Computed values

formula, space group, case, theory, remark, result, experiment
CaSr₂BaS₄, P2/m, -, r²SCAN, -, average high-frequency dielectric constant 4.402; long-wavelength refractive index n∞ averaged over polarisation directions 2.098, -
VCu₃S₄, P-43m, -, optB88-vdW, -, V/N 19 Å3/atom, volume = 19.59 Å³/atom (diffraction)
In₃CuBa, Pm-3m, -, PBEsol, -, V/N 27 Å3/atom, -
AuAgBa₂As₂, P-6m2, -, r2SCAN+SOC, -, heat of formation -1.0 eV/atom, -
Zn₄SSe₂Te, R3m, -, PET-OMat-S (machine-learned potential), -, B0 54 GPa, -
Zr5TiZn2In4, I4/mmm, -, BEEF-vdW, -, average DOS within approximately ±0.4 eV of the Fermi level 0.824 states/eV per atom; mixing energy relative to Zr₃ZnIn₂ and Ti₃ZnIn₂ in the P4/mmm structure 6.125 meV/atom, -
Zn₂HgCd₃Te₆, Cm, (100) in-plane biaxial strain of +3%, r²SCAN, -, "ΔE vs. the undeformed cell 8.074 meV/atom; average in-plane normal stress (+ tensile, − compressive) 1.274 GPa", -
ZrSnCl₆, R-3, "uniaxial [0001] strain of +1.6%, laterally clamped", LDA, -, ΔE vs. the undeformed cell 0.851 meV/atom; uniaxial normal stress (compression negative) 0.630 GPa, -
Zn₂Mg₂CdS₂Te₃, Cm, -, PBEsol, doubtful, total (electronic + ionic) dielectric constant 10, -
ordered Ga₀.₅Al₀.₅N, P4/mmm, under uniaxial strain of +3% in the [100] direction, N12, -, ΔE vs. the undeformed cell 10.25 meV/atom; uniaxial normal stress (compression negative) 12.47 GPa, -
ScMgNO, P4/mmm, -, TASK, -, computed Eg^dir 1.733 eV, -
ordered Ta₀.₅Nb₀.₅P, Pmm2, (010) in-plane biaxial strain of +1.5%, PET-OMat-S (machine-learned potential), without LO-TO splitting, highest-frequency Γ mode without LO–TO splitting 379 cm^-1, -